With HSE, we obtain for epsilon-Au3In an average volume per atom of 18.4 Å³/atom. In the lab, it shows a volume of 17.98 Å³/atom (diffraction).
Calculations on S1 Se3 Sn3 Te2 [P3m1] (in the unit cell of Pt3SSe3Te2) with r²SCAN+D3(BJ) yield a softest optical mode frequency at q = 0 (negative if unstable) of 44.41 cm-1.
Calculations on Al4 As3 In1 N1 P1 [Cm] with GGA-PBEsol yield a shear sound speed (polycrystalline) of 3.243 km/s, a θD from the mean sound velocity of 394.0 K and a directionally averaged hole effective mass (harmonic mean) of 0.380 m_e.
With MVS, we obtain for ordered Ca0.5Sr2.5As2 [P-3m1] a directionally averaged hole effective mass (harmonic mean) of 0.467 m_e.
Calculations on NbCu2Al [P63/mmc] with HSE (remark: doubtful: it includes the strain energy of another functional's geometry) yield a formation energy from the elements of -0.07 eV atom⁻¹.
Calculations on Ni5 V1 [C2/m] with PET-OMat-S (machine-learned potential) yield a bulk modulus K of 201 GPa.
Calculations on Cl6 Cs1 In1 Tl2 [R3] (in the unit cell of CsK2InCl6) with HSE yield a calculated bandgap of 4.50 eV.
With HSE, we obtain for ZrMo2O8 [C2/c] (-0.8% uniaxial strain along [010]) a calculated bandgap of 4.36 eV.
With GGA-PBEsol, we obtain for Mg1 Nb2 Ru3 [P4/mmm] a G_VRH of 93.02 GPa, an aggregate Young's modulus Y (VRH) of 238.7 GPa, a c11 of 338.2 GPa, a c12 of 154.7 GPa, a c13 of 102.2 GPa and a c33 of 276.1 GPa.
With r²SCAN+D3(BJ), we obtain for O3 Sn1 Zn1 [Pnma] an average high-frequency dielectric constant of 4.474 and a polarization-averaged long-wavelength refractive index of 2.115.
With HISS, we obtain for Cd1 Pb3 Sn2 Te6 [Amm2] an average volume per atom of 32.6 Å³/atom.
Calculations on Ba2 O5 Sb2 [P2_1/c] with LDA yield an electron band mass of 0.51 m_e.